| Crystal | Space group | System | Functional | Remark | Mean atomic volume [Å^3/atom] | experiment |
|---|---|---|---|---|---|---|
| LiLuTe2 | P3m1 | - | r2SCAN | - | 30.4 | - |
| Zr5VAu2 | P-4m2 | - | PET-OMat-S (machine-learned potential) | not the ground state | 20.1 | - |
| Na2PbGeSe4 | Cm | ε_biax = +0.75% in the (010) plane | r2SCAN | - | 25.6 | - |
| BaAuZn2Si | I4mm | - | PBEsol | - | 20.7 | - |
| Cu2InAlOSe3 | P1 | - | r2SCAN | - | 19.8 | - |
| NaMgAsO4 | I-4 | - | r2SCAN | - | 15.1 | - |
| V2O5 | P-1 | at 3 GPa | SevenNet-0 (machine-learned potential) | - | 12.8 | V2O5 (Pmmn) at ambient pressure: volume = 12.80 Å³/atom (292 K, diffraction) |
| KTlH2I4 | I422 | - | LDA | - | 30.1 | - |
| CsLaTe2 | R3m | [11-20] axis strained uniaxially by -1.2% | PBEsol | - | 41.5 | - |
| ordered Cd0.4Hg0.4Zn0.2Se | Cm | - | LC-ωPBE | - | 26.5 | - |
| ordered Mg0.5Zn0.5O | Pmn2_1 | ε_biax = +0.8% in the (001) plane | MACE-MPA-0 (machine-learned potential) | - | 12.9 | - |
| CaYAgGa | F-43m | - | PET-MAD-S 1.6 (machine-learned potential) | - | 23.9 | - |